{"formula": "o-HfO2", "sg": "Pca21", "case": "uniaxial strain ∥ [010]: +0.8%", "xc": "SCAN", "calculated minimum direct band gap [eV]": 5.118, "observed": "unstrained HfO2 (monoclinic, P21/c): smallest direct gap 5.61 eV (powder, 300 K, diffuse reflectance)"}
{"formula": "CsPbBr2Cl", "sg": "P4/mmm", "case": "+2% biaxial strain in the (110) plane, other dimensions held", "xc": "GGA-PBEsol", "calculated minimum direct band gap [eV]": 1.423, "observed": "unstrained CsPbBr2Cl (alloy, Pnma): band gap 2.59 eV"}
{"formula": "monoclinic InCuSi2O6", "sg": "C2/c", "xc": "GGA-PBE", "calculated minimum direct band gap [eV]": 1.280}
{"formula": "SnSe2", "case": "2D slab", "xc": "GGA-PBE", "calculated minimum direct band gap [eV]": 1.155}
{"formula": "wurtzite SiGe", "sg": "P63mc", "case": "-2.25% uniaxial strain along [1-100], other dimensions held", "xc": "HSE", "calculated minimum direct band gap [eV]": 1.209}
{"formula": "hexagonal MgCsCl3", "xc": "PBE0@PBE", "calculated minimum direct band gap [eV]": 7.207, "observed": "band gap 8.5 eV"}
{"formula": "BaK2S2", "sg": "P-3m1", "case": "+0.5% uniaxial strain along [11-20]", "xc": "GGA-PBEsol", "calculated minimum direct band gap [eV]": 2.798}
{"formula": "tetragonal Sn3HfO8", "sg": "P-4m2", "xc": "revPBE", "calculated minimum direct band gap [eV]": 0.831}
{"formula": "cubic TaAgO3", "case": "-3% biaxial strain in (001), no Poisson relaxation", "xc": "GW (G₀W₀@PBE)", "calculated minimum direct band gap [eV]": 3.672}
{"formula": "monoclinic Al2Ga3InN6", "sg": "Cm", "xc": "HSE06@PBE", "calculated minimum direct band gap [eV]": 2.802}
{"formula": "CuPt-ordered GaP0.5As0.5", "case": "under uniaxial strain of +3% in the [0001] direction, other dimensions fixed", "xc": "HSE06@PBE", "calculated minimum direct band gap [eV]": 1.131, "observed": "GaP0.5As0.5 (alloy, F-43m): smallest direct gap 2.04 eV (polycrystal, 1e+17 carriers per cm³, 300 K, electroreflectance)"}
{"formula": "trigonal Hf3S4Se2", "sg": "P3m1", "xc": "vdW-DF-cx", "calculated minimum direct band gap [eV]": 1.339}
{"formula": "monoclinic TiLi4CO6", "sg": "C2", "case": "-3% biaxial strain in (001), no Poisson relaxation", "xc": "DFT-LDA", "calculated minimum direct band gap [eV]": 4.267}
{"formula": "matlockite-type BaFCl", "case": "+2.4% equibiaxial strain in (001)", "xc": "GW (G₀W₀@PBE)", "calculated minimum direct band gap [eV]": 8.161}
{"formula": "wurtzite MgO", "case": "+0.75% equibiaxial strain in (0001)", "xc": "HSE03", "calculated minimum direct band gap [eV]": 4.656, "observed": "unstrained MgO (rocksalt, Fm-3m): band gap 7.77 eV (300 K)"}
{"formula": "PtSnSe4", "case": "2D slab, isotropic in-plane strain of +1%", "xc": "revPBE", "calculated minimum direct band gap [eV]": 1.355}
{"formula": "LaTiNO2", "sg": "Pmma", "xc": "GGA-PBE", "calculated minimum direct band gap [eV]": 0.759}
{"formula": "trigonal ScIn2Cu3O6", "sg": "P-3m1", "xc": "r²SCAN", "calculated minimum direct band gap [eV]": 1.342}
{"formula": "cubic perovskite TiSrO3", "case": "applied [110]–[001] shear of +2.25%", "xc": "GW (G₀W₀@LDA)", "calculated minimum direct band gap [eV]": 3.659, "observed": "unstrained TiSrO3 (perovskite, Pm-3m): smallest direct gap 3.75 eV (ellipsometry)"}
{"formula": "α-cristobalite SiO2", "case": "-1.2% equibiaxial strain in (001)", "xc": "GGA-PBE", "calculated minimum direct band gap [eV]": 5.560, "observed": "unstrained SiO2 (P42/mnm): optical gap 8.75 eV (single crystal, 290 K, optical absorption threshold)"}
{"formula": "monoclinic GaSc5N6", "sg": "C2/m", "xc": "GGA-PBE", "calculated minimum direct band gap [eV]": 0.810}
{"formula": "trigonal ZrSSe", "sg": "P3m1", "xc": "GW (G₀W₀@LDA)", "calculated minimum direct band gap [eV]": 1.878}
{"formula": "cubic perovskite HfCaO3", "sg": "Pm-3m", "xc": "HSEsol", "calculated minimum direct band gap [eV]": 5.621}
{"formula": "cubic TiCs2Cl6", "sg": "Fm-3m", "case": "pressurized to 4.5 GPa", "xc": "PBE0", "calculated minimum direct band gap [eV]": 4.275}